Simulation summary

At the r2SCAN+rVV10 level, In2Ge2O6F (Fd-3m) shows a cell volume per atom of 11.0 Å³/atom.
According to DFT (r2SCAN), trigonal Al2O3 (alumina) (P-3m1) has a bulk modulus of 184 GPa. Experiment gives Al2O3 (corundum, R-3c) a bulk modulus of 253 GPa (adiabatic).
At the TASK level, trigonal InGa2AlS4 (P3m1) shows a computed TASK band gap indirectness (E_dir − Eg) of 0.69 eV.
At the r2SCAN+rVV10 level, cubic antiperovskite Sr3SiO (Pm-3m) shows a cell volume per atom of 25.2 Å³/atom. In experiments on Sr3SiO (Pnma), the volume is 25.54 Å³/atom (diffraction).
At the DFT (r2SCAN) level, Ca3Al2Ge3O12 (C2) shows a crystallographic density Dx of 4.08 g cm⁻³, an energy relative to competing phases of 96 meV atom⁻¹ and an E_coh per atom of 5.64 eV atom⁻¹. As measured, Ca3Al2Ge3O12 (garnet, Ia-3d) has a density of 4.37 g/cm³ (powder, buoyancy in n-octane).
According to rev-vdW-DF2, NaLa2BiTeSe (P-3m1) has a formation energy per atom of -1.40 eV atom⁻¹.
At the hybrid DFT (HSE06) level, Sr2Ga2O5 (Ima2) shows a cell volume per atom of 13.2 Å³/atom.
At the HSE06+D3 level, SrTiSiO5 (C2/c) shows a computed Eg^dir of 4.77 eV, a computed E_gap with SO coupling of 4.67 eV, a crystallographic density Dx of 4.28 g cm⁻³ and an energy relative to competing phases of -1 meV atom⁻¹.
According to DFT (r2SCAN), the (110) surface of InGaTeO6 (P42nm) has a VBM depth below vacuum of 7.19 eV.
According to DFT (r2SCAN), a (103) slab of orthorhombic Sr21La6O26 (Immm) has a workfunction of 2.66 eV.
According to PBEsol, with HSE06's band energies, hexagonal MoSe2 (molybdenum diselenide) (P63/mmc) (carriers: holes) has a μh (best axis, full matrix elements) of 380 cm²/Vs, a mobility of holes parallel to the basal plane of 380 cm²/Vs, a hole mobility μh along the tetragonal, trigonal or hexagonal c axis of 150 cm²/Vs, a μ(m*_DOS/m0)^(3/2) for holes of 220 cm²/Vs, a hole momentum relaxation time of 140 fs and a thermopower magnitude at a hole density of 10¹⁸ cm⁻³ from the same model of 420 μV K⁻¹.
At the r2SCAN+rVV10 level, PtSnS4 (R-3m) (temperature: 300) shows a r2SCAN Boltzmann-transport lattice thermal conductivity κl along the best-conducting direction at room temperature of 57.77 W/m-K, an isotopically pure average lattice thermal conductivity at room temperature (r2SCAN, BTE) of 40.07 W/m-K, a proportion of heat-carrying phonon scattering due to four-phonon interactions in an r2SCAN BTE calculation at room temperature of 6.0 %, a κ-weighted median phonon MFP (r2SCAN, BTE, 300 K) of 161.4 nm, a lattice thermal conductivity along the a axis at room temperature from the Boltzmann transport equation with r2SCAN of 57.77 W/m-K and a lattice contribution to the thermal conductivity along b at room temperature (Boltzmann transport, r2SCAN meta-GGA) of 57.77 W/m-K.
At the DFT-PBEsol level, rhombohedral Y2Rh3Cu (R-3m) shows a shear modulus G of 55 GPa and a Young modulus of 147 GPa.
At the hybrid DFT (HSE06) level, bismuthinite (Bi2S3) (Pnma) (carriers: holes) shows a smallest HSE06 direct gap between the top two valence bands near the band edge of 0.00 eV, a ratio of maximum to minimum in-plane hole effective mass in HSE06 of 1.2 and a mh* in the lightest in-plane direction (HSE06) of 1.15 mₑ.
According to DFT (r2SCAN), tetragonal Sc2ZrRu3 (P4/mmm) has a cell volume per atom of 16.7 Å³/atom.
At the hybrid DFT (HSE06) level, delafossite CuRhO2 (R-3m) (temperature: 300) shows a HSE06 κph(300 K) along the crystallographic c axis from the Peierls–Boltzmann equation of 100.79 W/m-K.
At the Boltzmann equation in r2SCAN+U level, rhombohedral KMoO2 (R-3m) (temperature: 300) shows a mean fractional phonon linewidth ⟨Γ/ω⟩ at room temperature from r²SCAN+U of 1.2 % and an off-diagonal share of the phonon thermal conductivity at room temperature in an r2SCAN+U BTE calculation of 1.26 %.
At the r2SCAN with the gap of HSE06, with independent particles level, cubic Hf3TiNi4Ge4 (P-43m) shows an extinction coefficient κ of the film at a wavelength of 365 nm of 2.49 and a n_film(365 nm) of 4.02.
At the DFT (r2SCAN) level, chalcopyrite zinc germanium arsenide shows a computed energy gap of 0.56 eV. In experiments on it, the band gap is 1.15 eV.
At the hybrid DFT (HSE06) level, K2NbSbO6 (Fm-3m) (carriers: electrons) shows a HSE06 electron effective mass along the lightest direction of 0.35 mₑ, an effective mass m* of electrons along the axis of largest mass from the HSE06 hybrid functional of 0.35 mₑ, an assured m*_DOS,e (HSE06) of 0.71 mₑ, an electron complexity factor (HSE06) of 2.9, an assured HSE06 conduction-band complexity factor of 2.9 and a minimum vertical separation between the two lowest conduction bands near the CBM (HSE06) of 0.66 eV.
According to r2SCAN+DMFT at 600 K with no U on the anions, paramagnetic, from the conductivity under 0.5 eV, YNiO3 (Pnma) (double counting: following, bands: r2scan, kelvin: 600, wavelength: 5000) has a plasma energy from the DMFT conductivity integrated up to 0.5 eV of 2.49 eV.
At the the Boltzmann equation for a metal (on r2SCAN's electron-phonon coupling, with PBEsol's spin-orbit correction) level, rhombohedral Sc2SbAs (R-3m) (spin-orbit: if heavy) shows an electron-phonon resistivity ρe-ph at room temperature of 19.09 micro-ohm cm, a phonon-limited resistivity at room temperature along the most conductive direction (r2SCAN, with any spin-orbit correction) of 18.42 micro-ohm cm, a ratio of worst-direction to best-direction resistivity in r2SCAN, after any SOC correction of 1.12, an electron λ_mfp (300 K, r2SCAN, any SOC correction applied) of 23.3 nm, a r2SCAN Drude scattering time τ of electrons at room temperature, including any SOC correction of 34.5 fs and a line resistivity at 8 nm linewidth and 300 K (square cross-section, r2SCAN with any spin-orbit coupling correction) of 70.5 micro-ohm cm.
At the a learned potential, harmonic, on a structure that the potential relaxed and DFT didn't level, monoclinic YPdRuO6 (P21/m) shows a frequency of the softest zone-centre optic mode with a machine-learning interatomic potential (negative when imaginary) of 76 cm-1, a highest Γ-point phonon frequency without LO-TO splitting (machine-learning potential) of 757 cm-1, a lowest vibrational wavenumber among modes that double the unit cell (machine-learned force field, negative when imaginary) of 39 cm-1, a wavenumber of the largest imaginary mode from a machine-learned force field (written as negative, 0 if absent) of 0 cm-1, a phonon ω_max (MLIP) of 769 cm-1 and an average vibrational frequency calculated with a machine-learned force field of 374 cm-1.
According to DFT (r2SCAN), a (011) slab of monoclinic Y2Mo4O15 (P21/c) has a surface energy of 0.53 J m⁻².